First-principles data

Q: What does PBE give for WVO4 in Cmmm (+1% uniaxial strain along [010])?
A: The magnetization M is 0.35 Bohr magnetons per atom.

Q: What does PBEsol give for LiHNb2O6 in R3, no. 146 (P = 3 GPa)?
A: The V/N is 9.4 Å³/atom.

Task: estimate the LDA result for cubic indium nitride (ε_[111] = -1%, uniaxial).
Answer: calculated energy gap 0.00 eV
In the lab, unstrained InN (zincblende, F-43m) shows a band gap of 0.61 eV (direct).

Q: What does r²SCAN give for K6Si2O7 in P21/c (+1.6% uniaxial strain along [010])?
A: The V/N is 17.0 Å³/atom.
In experiments on unstrained K6Si2O7 (P21/c), the volume is 17.05 Å³/atom (diffraction).

Q: What does SevenNet-l3i5 (machine-learned potential) give for RhPtCu6 in P-6m2?
A: The Hill shear modulus is 42.82 GPa, the aggregate Young's modulus Y (VRH) is 118.6 GPa, the stiffness matrix element C11 is 232.5 GPa, the stiffness matrix element C12 is 163.3 GPa, the stiffness matrix element C13 is 118.4 GPa and the stiffness matrix element C33 is 272.6 GPa.

Task: estimate the PBEsol result for CoAg2Cu in Ama2 (-2% uniaxial strain along [010]).
Answer: V/N 13.9 Å³/atom

Task: estimate the PBE+D3(BJ) result for PbVO3 in P4mm, no. 99 (ferromagnetic (110) sheets with alternating magnetization).
Answer: calculated energy gap 0.33 eV

Task: estimate the r²SCAN result for wurtzite gallium arsenide.
Answer: ρ 5.279 g/cm³, average nearest-neighbor distance ⟨d_NN⟩ 2.451 Å, unit-cell edge length a 3.993 Å, unit-cell parameter c 6.589 Å and shortest Ga nearest-neighbor distance 2.451 Å
In the lab, it shows a = 3.989, c = 6.564 Å (powder). In the lab, GaAs (cubic, F-43m) shows a density of 5.3 g/cm³ (single crystal).

Task: estimate the MACE-MPA-0 (machine-learned potential) result for CsCa4AsO3 in P-6m2, no. 187.
Answer: K_0 35 GPa

Q: What does SevenNet-l3i5 (machine-learned potential) give for Li6TaNbO16 in C2, no. 5?
A: The V/N is 11.4 Å³/atom.

Task: estimate the PBEsol result for bismuth tantalate in C2/c, no. 15.
Answer: V/N 13.1 Å³/atom
When BiTaO4 (Pnna) is measured, the volume is 13.72 Å³/atom (diffraction).

Q: What does PBEsol give for WFePtNi in P4mm, no. 99?
A: The magnetization M is 0.83 Bohr magnetons per atom.

Task: estimate the r²SCAN result for ordered Sc0.5Al0.5N in C2/m, no. 12 (ε_[001] = -3%, uniaxial).
Answer: ⟨ε_∞⟩ 7.084

Task: estimate the PBEsol result for InGa2As3 in P3m1, no. 156 (biaxial ε_∥ = +0.8%, (10-10) plane).
Answer: V/N 24.8 Å³/atom

Q: What does PBEsol give for GaAlO3 in R-3, no. 148 (P = 1.5 GPa)?
A: The volume strain ε_V is -0.635 %.

Q: What does PBEsol give for Pd8Ge3Si in P-6m2?
A: The V/N is 14.5 Å³/atom.

Q: What does HSE06@PBE give for tantalum dioxyfluoride in P42/mmc, no. 131 (biaxial ε_∥ = +3%, (001) plane)?
A: The calculated E_g (direct) is 4.160 eV.
Experiment gives unstrained TaO2F (Pm-3m) an optical gap of 4.1 eV (powder, diffuse reflectance).

Q: What does PBE+D3(BJ) give for HfSnS4 in P-3m1, no. 164 (P = 1 GPa)?
A: The unit-cell edge length a is 3.616 Å, the unit-cell parameter c is 11.35 Å, the ρ is 5.500 g/cm³, the average nearest-neighbor distance ⟨d_NN⟩ is 2.551 Å, the minimum first-shell coordination distance d_min of Hf is 2.537 Å and the longest Hf–neighbour distance in the first coordination sphere is 2.537 Å.

Task: estimate the PBEsol result for RbGaO2 in Fd-3m (-2% biaxial strain in the (001) plane).
Answer: ρ 4.286 g/cm³, average nearest-neighbor distance ⟨d_NN⟩ 2.209 Å, minimum first-shell coordination distance d_min of Rb 3.414 Å and longest Rb–neighbour distance in the first coordination sphere 3.614 Å

Task: estimate the LDA result for ZrTiGeSi3 in C2, no. 5 (biaxial ε_∥ = +2%, (001) plane).
Answer: unit-cell edge length a 5.039 Å, cell length b 8.607 Å, unit-cell parameter c 5.012 Å, ρ 5.228 g/cm³, average nearest-neighbor distance ⟨d_NN⟩ 2.595 Å and minimum first-shell coordination distance d_min of Si 2.577 Å

Task: estimate the PBEsol result for Lu2RhCoC2 in Pmmm, no. 47 (biaxial ε_∥ = +1.5%, (100) plane).
Answer: longest Lu–neighbour distance in the first coordination sphere 2.493 Å and out-of-plane strain ε_⊥ for the (100) orientation -0.509 %

Q: What does r²SCAN give for ordered Hg0.5Zn0.5Se in P3m1, no. 156 (biaxial ε_∥ = +1%, (0001) plane)?
A: The V/N is 26.4 Å³/atom.

Q: What does HSE06 give for ordered Ge0.5Si2.5N4 in I-4, no. 82?
A: The calculated energy gap is 5.36 eV.

Q: What does PBEsol give for PtNiGeSi in Pmn21, no. 31?
A: The formation energy per atom is -0.55 eV atom⁻¹.